DFT results

Within GW (G0W0@LDA), monoclinic AlSe (space group C2/m, monoclinic) is found to have a theoretical minimum direct energy gap of 3.158 eV.
Within DFT-PBE, SrAl2B2O7 (space group R32) is found to have a theoretical minimum direct energy gap of 4.802 eV.
cubic VCoSi (space group F$\bar{4}$3m, cubic) (biaxially strained by -2% in the (001) plane) was studied in GW (G0W0@PBEsol), where its theoretical minimum direct energy gap equals 1.615 eV.
trigonal ordered Ge$_{0.2}$Si$_{0.8}$C (space group P3m1, trigonal) was studied in DFT-PBEsol, where its theoretical minimum direct energy gap equals 2.779 eV.
rhombohedral Li$_{2}$TaNbO$_{6}$ (space group R3, rhombohedral) (uniaxially strained by -0.8% along [11$\bar{2}$0]) was studied in HSE06@PBE, where its theoretical minimum direct energy gap equals 5.489 eV.
Within LDA (VWN), GeBi2Sb2Te7 (space group P-3m1) is found to have a theoretical minimum direct energy gap of 0.209 eV.
orthorhombic ordered Ge$_{0.25}$Si$_{0.75}$O$_{2}$ (space group Cmmm, orthorhombic) (biaxially strained by +1.5% in the (001) plane) was studied in HSE06@PBE, where its theoretical minimum direct energy gap equals 5.735 eV.
normal spinel Mg$_{2}$SnO$_{4}$ (space group Fd$\bar{3}$m, cubic) was studied in PW91, where its theoretical minimum direct energy gap equals 1.934 eV.
Within hybrid DFT (HSE06), trigonal ZrSSe (space group P3m1, trigonal) (at the lattice parameters of SnSSe) is found to have a theoretical minimum direct energy gap of 1.967 eV.
Zn2SSe (space group P3m1) was studied in DFT-PBE, where its theoretical minimum direct energy gap equals 1.327 eV.
Within HSE06+D4, MgZn7O8 (space group Pm) is found to have a theoretical minimum direct energy gap of 2.666 eV.
Within DFT-PBEsol, La$_{2}$Zr$_{2}$O$_{7}$ pyrochlore (uniaxially strained by -1% along [110]) is found to have a theoretical minimum direct energy gap of 3.829 eV.
Within PBE0, monoclinic SnSSe (space group Cc, monoclinic) (+1.6% uniaxial deformation along [010], cell otherwise fixed) is found to have a theoretical minimum direct energy gap of 3.238 eV.
Within PBE0@PBE, tetragonal BaPbSn$_{2}$O$_{6}$ (space group P4/mmm, tetragonal) is found to have a theoretical minimum direct energy gap of 3.784 eV.
Within HSE06@PBE, a nanosheet of MoTe$_{2}$ is found to have a theoretical minimum direct energy gap of 1.712 eV.
orthorhombic HfSnO$_{4}$ (space group Cmmm, orthorhombic) (biaxially strained by +3% in the (001) plane) was studied in GW (G0W0@PBE), where its theoretical minimum direct energy gap equals 3.422 eV.
Within DFT-PBEsol, trigonal ordered GaP$_{0.5}$As$_{0.5}$ (space group P3m1, trigonal) is found to have a theoretical minimum direct energy gap of 0.738 eV. In the lab, GaP0.5As0.5 (alloy, F-43m) shows a smallest direct gap of 2.04 eV (polycrystal, 1e+17 carriers per cm³, 300 K, electroreflectance).
Within r²SCANh, cubic Au$_{4}$AsF (space group P$\bar{4}$3m, cubic) is found to have a theoretical minimum direct energy gap of 1.116 eV.
Within HSE06@PBE, orthorhombic PbSnSSe (space group Amm2, orthorhombic) (+1.6% uniaxial deformation along [100], cell otherwise fixed) is found to have a theoretical minimum direct energy gap of 1.131 eV.
Within HSE03, rhombohedral LuTlSe$_{2}$ (space group R$\bar{3}$m, rhombohedral) (at the lattice parameters of ScTlSe$_{2}$) is found to have a theoretical minimum direct energy gap of 2.463 eV.
Within optB88-vdW, W3MoS2Se6 (space group P3m1) (+2.4% uniaxial strain along [11-20], other dimensions held) is found to have a theoretical minimum direct energy gap of 1.076 eV.
trigonal ordered Mg$_{0.5}$Zn$_{0.5}$O (space group P3m1, trigonal) was studied in DFT (LDA), where its theoretical minimum direct energy gap equals 1.646 eV. Experiment gives Mg0.5Zn0.5O (alloy, P63mc) a band gap of 4.5 eV (film).
Within rev-vdW-DF2, InGaPAs (space group P-4m2) (-2.4% biaxial strain in the (110) plane) (remark: doubtful: the gap is so narrow that the bands may be crossed or inverted) is found to have a theoretical minimum direct energy gap of 0.115 eV.
Within hybrid DFT (HSE06), tetragonal ordered Ge$_{0.9}$Si$_{0.1}$ (space group I$\bar{4}$m2, tetragonal) (shear strain of +2.4% between the [001] and [100] directions) (remark: doubtful: the step to a band edge, which was taken from another method's bands, may not hold here) is found to have a theoretical minimum direct energy gap of 0.848 eV.
Within PBE+U, BaPbTi2O6 (space group P4/mmm) is found to have a theoretical minimum direct energy gap of 2.298 eV.
Within hybrid DFT (HSE06), In8P3As5 (space group Pm) (+2% biaxial strain in the (001) plane, other dimensions held) is found to have a theoretical minimum direct energy gap of 0.460 eV.
Within hybrid DFT (HSE06), ScGaAlN3 (space group P3m1) (+5.4% shear strain between [1-100] and [11-20]) is found to have a theoretical minimum direct energy gap of 2.933 eV.
A nanosheet of Bi$_{2}$BrICl$_{4}$ was studied in HSE06@PBE, where its theoretical minimum direct energy gap equals 3.982 eV.
Within PW91, trigonal SnPtS$_{2}$Se$_{2}$ (space group P3m1, trigonal) is found to have a theoretical minimum direct energy gap of 1.188 eV.
GaS (space group R-3m) (-2% uniaxial strain along [1-100]) was studied in DFT (LDA), where its theoretical minimum direct energy gap equals 1.777 eV. Measurements on GaS (3-layer polytype, R-3m) find a band gap of 2.55 eV (film, room-temperature photoluminescence).
trigonal GeSSe (space group P3m1, trigonal) (biaxially strained by -1.6% in the (0001) plane) was studied in DFT (r2SCAN) (remark: doubtful: the gap is so narrow that the bands may be crossed or inverted), where its theoretical minimum direct energy gap equals 1.004 eV.
Within DFT-PBEsol, rhombohedral BiAlO$_{3}$ (space group R3m, rhombohedral) (biaxially strained by +1.2% in the (0001) plane) is found to have a theoretical minimum direct energy gap of 2.844 eV.